DFT results

r2SCAN run on monoclinic ordered Ga0.25Al0.75As0.5P0.25Sb0.25 (Pm, monoclinic), (001) biaxial strain, ε = +0.5% finished: ΔE vs. the undeformed cell = 0.589 meV atom⁻¹, average in-plane stress (σxx + σyy)/2 (tensile > 0) = 0.786 GPa
TASK run on monoclinic SbNS2F6 (C2/m, monoclinic), pressure: 1 GPa finished: calculated minimum vertical band gap = 3.094 eV
PET-OMat-S (machine-learned potential) run on hexagonal Ti6Si2P (P-62m, hexagonal) finished: elastic tensor component C44 = 97.38 GPa, Poisson's ratio (Voigt–Reuss–Hill average) = 0.255, longitudinal sound speed in the polycrystalline material = 7.657 km s⁻¹, transverse acoustic velocity vT in polycrystalline form = 4.392 km s⁻¹, Debye characteristic temperature from elastic data = 583.9 K
SCAN run on tetragonal GeMoO4 (I41md, tetragonal) finished: DOS within ~0.4 eV of EF = 0.145 states/eV per atom, spin polarisation near the Fermi level = 96.38 %, max. atomic spin moment ms = 1.811 Bohr magnetons
HSE06 run on monoclinic Ca2O2Cl3 (C2/m, monoclinic) finished: DOS within ~0.2 eV of EF = 0.299 states/eV per atom, modulus of rigidity (Hill average) = 10.66 GPa, Hill Young's modulus EH = 26.99 GPa, Poisson's ratio (Voigt–Reuss–Hill average) = 0.266, longitudinal sound speed in the polycrystalline material = 3.868 km s⁻¹, transverse acoustic velocity vT in polycrystalline form = 2.183 km s⁻¹
PBEsol run on rhombohedral Sr2PdCu (R3m, rhombohedral) finished: average volume per atom = 31 Å³ per atom
rVV10 run on Sr2HfZr2O8 (C2/m) (remark: doubtful: it includes the strain energy of another functional's geometry) finished: ΔEf = -3.5 eV atom⁻¹
PBEsol run on rhombohedral BaAuZn2 (R-3m, rhombohedral) finished: lowest optical-branch frequency at the BZ center (negative for an imaginary mode) = 33.12 cm-1, 300 K lattice-scattering resistivity in the basal plane = 48.31 μΩ·cm, phonon-limited resistivity along the c axis at room temperature = 157.6 μΩ·cm, electron-phonon interaction constant lambda = 1.249, conduction-electron mean free path at room temperature = 2.138 nm
HSE06 run on orthorhombic Ta5Zr (Cmmm, orthorhombic) finished: calculated E_gap = 0.0 eV
HSE06 run on Nb2AlC (R-3m) finished: DOS within ~0.2 eV of EF = 0.438 states/eV per atom, average Fermi velocity = 5.034 10⁵ m/s
PET-OMat-S (machine-learned potential) run on cubic CaInLaGa (F-43m, cubic) finished: ΔEf = -0.5 eV atom⁻¹
PBEsol run on tetragonal RbCs2NbO4 (I-42m, tetragonal) finished: ΔEf = -2.2 eV atom⁻¹
TPSS run on rhombohedral ordered Sn0.5Ge0.25Si0.25 (R3m, rhombohedral), (0001) biaxial strain, ε = -1.5% finished: calculated E_gap = 0.0 eV
WC run on tetragonal Ru2CuAl (P4/mmm, tetragonal) finished: DOS within ~0.2 eV of EF = 0.835 states/eV per atom, average Fermi velocity = 3.799 10⁵ m/s
r2SCAN run on tetragonal ScZrN2 (P4/mmm, tetragonal), -1% uniaxial strain parallel to [110] finished: average lateral strain = 0.181 %
r2SCAN run on hexagonal CaPd2Ga3 (P6/mmm, hexagonal) finished: ΔEf = -0.7 eV atom⁻¹
r2SCAN run on cubic HfGe5N8 (F-43m, cubic) finished: reciprocal of the direction-averaged inverse hole effective mass = 0.812 mₑ, maximum zone-centre phonon frequency ω_max of the modelled cell = 950.6 cm-1, energy of mixing ΔE_mix (reference states: Ge3N4 and Hf3N4, both in space group Fd-3m) = 102.6 meV atom⁻¹
PBEsol run on tetragonal Cu4In3AuSn4 (I-42m, tetragonal) (remark: doubtful) finished: DOS within ~0.4 eV of EF = 0.372 states/eV per atom, energy of mixing ΔE_mix (reference states: CuInSn and CuAuSn, both in space group P42/mmc) = -0.407 meV atom⁻¹
LDA run on tetragonal BaAuAgGe2 (I-4m2, tetragonal) finished: DOS within ~0.2 eV of EF = 0.364 states/eV per atom
MS-B86bl run on tetragonal ErFe2Si2 (I4/mmm, tetragonal), (001) biaxial strain, ε = -1% (remark: doubtful) finished: DOS within ~0.2 eV of EF = 1.238 states/eV per atom
PBE0 run on gamma-gallium selenide, +1.6% [11-20] uniaxial strain, lateral dimensions fixed finished: calculated minimum vertical band gap = 2.333 eV; vs experiment: unstrained GaSe (R3m): band gap = 2.1 eV (Photoluminescence)
r2SCAN-L run on Rb2NaLiS2 (P-4m2) finished: reciprocal of the direction-averaged inverse hole effective mass = 1.361 mₑ
PBEsol run on orthorhombic MnNi (Pmmn, orthorhombic) finished: length of lattice vector a = 2.443 Å, lattice parameter b = 3.898 Å, lattice parameter c = 4.314 Å, crystal density = 9.187 g/cm³, mean distance to the closest neighbouring atom = 2.411 Å, mean bond length at the Ni site for 12-fold coordination = 2.439 Å
PBEsol run on monoclinic Cu2CdSnSeS3 (Cm, monoclinic) finished: modulus of rigidity (Hill average) = 24.32 GPa, Hill Young's modulus EH = 65.54 GPa, maximum zone-centre phonon frequency ω_max of the modelled cell = 328.2 cm-1, energy of mixing ΔE_mix (reference states: Cu2CdSnSe4 and Cu2CdSnS4, both in space group I-42m) = 2.284 meV atom⁻¹, Poisson's ratio (Voigt–Reuss–Hill average) = 0.347, longitudinal sound speed in the polycrystalline material = 4.492 km s⁻¹
LDA run on trigonal BaAlSb2O8 (P-3m1, trigonal) (remark: without LO-TO splitting) finished: highest optical phonon frequency at Γ = 866 cm-1
PBEsol run on Pb3Ga3Ge2SbO14 (P321) finished: reciprocal of the direction-averaged inverse hole effective mass = 1.629 mₑ, modulus of rigidity (Hill average) = 38.01 GPa, Hill Young's modulus EH = 101.7 GPa, elastic tensor component C11 = 143.6 GPa, elastic tensor component C12 = 77.82 GPa
r2SCAN+D3(BJ) run on trigonal zinc telluride (P-3m1, trigonal) (remark: doubtful: two programs disagree under rev-vdW-DF2) finished: lattice parameter c = 7.140 Å
HISS run on tetragonal LiZn2InSe4 (I-42m, tetragonal) finished: elastic tensor component C13 = 41.78 GPa, elastic tensor component C33 = 74.78 GPa, elastic tensor component C44 = 31.55 GPa, Poisson's ratio (Voigt–Reuss–Hill average) = 0.302, longitudinal sound speed in the polycrystalline material = 4.094 km s⁻¹, transverse acoustic velocity vT in polycrystalline form = 2.180 km s⁻¹
PBEsol run on ScPd2In2 (P-3m1) finished: ΔEf = -0.7 eV atom⁻¹
PBEsol run on orthorhombic ordered Al1.5Ga0.5SbBi (Fmm2, orthorhombic), -2% uniaxial strain parallel to [010] finished: lowest optical-branch frequency at the BZ center (negative for an imaginary mode) = 44.59 cm-1
r2SCAN run on monoclinic ordered FrRb1.5K0.5H3 (Cm, monoclinic) finished: ε∞ (isotropic average) = 2.853, orientationally averaged refractive index in the long-wavelength limit = 1.689
DD-PBE0 run on Fr2MgTe2 (Ibam) finished: calculated E_gap = 3.2 eV